{"formula": "Hf3Si", "sg": "I4/mmm, No. 139", "case": "(100) slab, slab thickness = 8.2 Å", "xc": "PBEsol", "work function Φ [eV]": 4.0}
{"formula": "Sb2Se2Te", "sg": "R3m, No. 160", "case": "Re_Sb (next to 6 Se), Re doping level: 25%", "xc": "r2SCAN+rVV10", "calculated gap between the highest occupied and lowest unoccupied levels [eV]": 0.000}
{"formula": "Ga5In2Sb7", "sg": "P1, No. 1", "case": "V_Ga (q = 0) (site 5 of 5), 28-atom simulation cell, with respect to the elemental phases", "xc": "r2SCAN", "remark": "doubtful", "E_f [eV]": 2.4}
{"formula": "NiNbTi", "sg": "Ima2, No. 46", "case": "V_Nb (q = 0), 24 atoms per supercell", "xc": "r2SCAN", "electronic DOS in a window of about ±0.4 eV centered on the Fermi energy [states/eV per atom]": 1.044}
{"formula": "ZnRhSc2", "sg": "Fm-3m, No. 225", "case": "(110) slab, slab thickness = 9.2 Å", "xc": "r2SCAN+rVV10", "electronic DOS in a window of about ±0.2 eV centered on the Fermi energy [states/eV per atom]": 0.826}
{"formula": "SnGe5S6", "case": "2D form", "xc": "PBE0@PBE", "remark": "doubtful", "E_vac − E_CBM [eV]": 2.7}
{"formula": "TiCo2Ga", "sg": "Fm-3m", "xc": "r2SCAN", "electronic DOS in a window of about ±0.4 eV centered on the Fermi energy [states/eV per atom]": 0.411, "spin polarization near the Fermi level [%]": 59.13, "largest atomic spin magnetic moment [Bohr magnetons]": 0.812}
{"formula": "GaIn8Ca2", "sg": "Cmmm, No. 65", "case": "Sn_In (site 3 of 3), site fraction 1/24", "xc": "r2SCAN", "ΔE_sub [eV]": 0.2}
{"formula": "MnLaSbO6", "sg": "P312, No. 149", "case": "(11-20) slab, slab thickness = 10.2 Å", "xc": "HISS", "net magnetic moment μ [μ_B/atom]": 0.3}
{"formula": "Ca3Sb2S4Te2", "sg": "R-3m, No. 166", "case": "P_S (next to 3 Ca and 3 Sb), site fraction 1/16", "xc": "r2SCAN+D4", "M_tot per cell [Bohr magnetons]": 1, "largest atomic spin magnetic moment [Bohr magnetons]": 0.207}
{"formula": "Ti3WC4", "sg": "I4/mmm, No. 139", "case": "(100) slab, slab thickness = 8.6 Å", "xc": "PBEsol", "γ_surf [J m⁻²]": 1.7}
{"formula": "MoWSTe3", "sg": "Cm, No. 8", "case": "I_Te (site 1 of 3), site fraction 1/12", "xc": "r2SCAN", "M_tot per cell [Bohr magnetons]": 1, "largest atomic spin magnetic moment [Bohr magnetons]": 0.629}
{"formula": "Hf3Ge2", "sg": "P4/mbm", "case": "Mg substituting for Ge, 1 in 12", "xc": "OFR2", "electronic DOS in a window of about ±0.4 eV centered on the Fermi energy [states/eV per atom]": 0.687}
{"formula": "A15 trimolybdenum silicide", "sg": "Pm-3n, No. 223", "case": "Pb_Si, site fraction 1/8", "xc": "OFR2", "electronic DOS in a window of about ±0.4 eV centered on the Fermi energy [states/eV per atom]": 0.504}
{"formula": "α-molybdic oxide", "sg": "Pnma, No. 62", "case": "Pd_Mo, Pd doping level: 12.5%", "observed": "undoped MoO3 (orthorhombic alpha-MoO3, Pnma): band gap 3.2 eV", "xc": "DD-PBE0", "calculated widest band gap in the vicinity of the Fermi level [eV]": 2.013, "calculated gap between the highest occupied and lowest unoccupied levels [eV]": 2.013, "M_tot per cell [Bohr magnetons]": 2, "largest atomic spin magnetic moment [Bohr magnetons]": 0.795}
{"formula": "KCNS", "sg": "Pbcm", "case": "(010) surface, 16.4 Å film", "xc": "PBEsol", "IP [eV]": 5.9}